DFT results

Formula  Symmetry  System  Theory  Remark  Result  measured
Ti2Ag  I4/mmm  +2% biaxial strain in the (001) plane  PET-OMat-S (machine-learned potential)  -  strain energy Es 4.402 meV per atom; average of the two in-plane principal stresses (tension taken as positive) 1.837 GPa  -
Al2PAs  #46  -  PET-OMAD-S (machine-learned potential)  -  V/N 21.6 Å³ per atom  -
tungsten disulfide  -  free-standing 2D crystal, +3% uniaxial strain along a shortest lattice vector  PBE0@PBE  -  calculated Eg (direct) 2.777 eV  -
Gd2LaNi9  #166  -  PBE+U  -  formation energy -0.35 eV per atom  -
Fe2RuNi  #10  -  DFT (PBE)  -  net spin moment 1.16 Bohr magnetons per atom  -
Hf3ZrS3Se5  P3m1  +3.6% biaxial strain in the (0001) plane  PET-OMAD-S+D3(BJ) (machine-learned potential)  -  V/N 22.7 Å³ per atom  -
α-tungsten trioxide  #129  -  DFT (PBEsol)  doubtful  effective mass of electrons 0.24 mₑ  WO3 (P21/c): electron mass 0.9 m_e (298 K, approximate value)
ferroelectric lithium tantalate  #161  +2.4% biaxial strain in the (11-20) plane  DFT (PBEsol)  -  a 5.203 angstrom; c-axis length 14.07 angstrom; mass density 7.264 g/cm3; mean nearest-neighbor separation 1.934 angstrom; d_max from O to its first coordination shell 2.308 angstrom; (11-20) out-of-plane strain -1.377 %  unstrained LiTaO3 (3m, R3c): density 7.45 g/cm³ (single crystal); unstrained LiTaO3 (R3c): a = 5.151, c = 13.775 Å (synchrotron powder X-ray diffraction)